Formula & Space group & System & Theory & Calculated band gap [eV] & lab value \\
\hline
Ba3Mg2 & P4/mmm & (1 1 0) facet, 9.1 Å thick & hybrid DFT (HSE06) & 0.00 & - \\
Zr2Ru3NiGe3 & Amm2 & - & hybrid DFT (HSE06) & 0.00 & - \\
NiBiO4 & I41md & (1 1 0) facet, 7.1 Å thick & hybrid DFT (HSE06) & 1.49 & - \\
TaNbAsP & Cm & - & r2SCAN+rVV10 & 0.00 & - \\
MgRu2Ge2 & I4/mmm & - & WC & 0.00 & - \\
Tl2HgSnTe4 & I-42m & (1 0 0) facet, 12.6 Å thick & optB88-vdW & 0.67 & - \\
ordered SrPbSTe0.5Se0.5 & Pm & - & LC-ωPBE & 6.43 & - \\
ordered In0.5Ga0.5P0.75As0.25 & P3m1 & (11-20) facet, 6.0 Å thick & HISS & 1.88 & - \\
CePd2Al7In & Cm & - & hybrid DFT (HSE06) & 0.00 & - \\
Ni8ZnSi2 & Immm & (0 0 1) facet, 15.8 Å thick & hybrid DFT (HSE06) & 0.00 & - \\
BaAg2Bi2 & P21/m & - & DFT (PBEsol) & 0.00 & - \\
Sc2Te3 & Immm & - & hybrid DFT (HSE06) & 0.67 & - \\
CaAlAsO & P63mc & (11-20) facet, 3.9 Å thick & sX-LDA & 2.54 & - \\
LaAg3Al & I4mm & (1 0 0) facet, 6.4 Å thick & hybrid DFT (HSE06) & 0.00 & - \\
Ni6Zn2Ge & P-62m & - & hybrid DFT (HSE06) & 0.00 & - \\
Pd3Au2Al & Cmmm & - & OFR2 & 0.00 & - \\
CuAl2Se3I & Cm & (0 1 0) facet, 3.9 Å thick & hybrid DFT (HSE06) & 3.15 & - \\
ordered Ge0.4Si0.6 & C2/c & (0 0 1) facet, 9.3 Å slab, dangling bonds saturated with H & DFT-LDA & 1.30 & - \\
Nb2CN & P-6m2 & (11-20) facet, 4.5 Å thick & v2-sregTM & 0.00 & - \\
In3PSb2 & Cm & (0 1 0) facet, 13.4 Å thick & DFT (PBEsol) & 0.56 & - \\
Co5Cu2 & R-3m & (11-20) surface, 4.9 Å film & r2SCAN+rVV10 & 0.00 & - \\
ordered MoSe1.5Te0.5 & Pm & two-dimensional structure, 2-layer stack & rMS-RPBEl & 0.00 & MoSe1.5Te0.5 (alloy, P63/mmc): optical gap 1.42 eV (1 layer, photoluminescence peak) \\
Cu2HfSe3 & P21/m & - & B1WC & 1.32 & - \\
BaMg & - & thin film exposing the (101) face, ~12 Å thick & DFT (r2SCAN) & 0.00 & - \\
AgTlO2 & R-3m & (11-20) facet, 5.1 Å thick & hybrid DFT (HSE06) & 1.39 & - \\
NbAu & Cmme & (1 0 0) facet, 7.2 Å thick & HSEsol+SOC & 0.00 & - \\
HfZrMoIr & F-43m & (1 1 0) facet, 9.2 Å thick & HSEsol+SOC & 0.00 & - \\
TiVWMn & F-43m & (1 1 0) facet, 6.4 Å thick & DFT (r2SCAN) & 0.00 & - \\
BaSr4Zn & P4/mmm & (1 1 0) facet, 8.5 Å thick & DFT-LDA & 0.00 & - \\
SnS2 & R-3m & - & HSE06+D3 & 2.43 & SnS2 (CdI2 type, P-3m1): band gap 2.21 eV (single crystal, 300 K, indirect, allowed transitions, optical absorption) \\
Pb4SnSSe4 & C2/m & (010) surface, 6.4 Å film & DFT (r2SCAN) & 0.00 & - \\
Cu3Sn & Pm-3m & (111) surface, 8.8 Å film & hybrid DFT (HSE06) & 0.00 & bulk Cu3Sn (phase not stated): band gap 0 eV (a metal, no gap) \\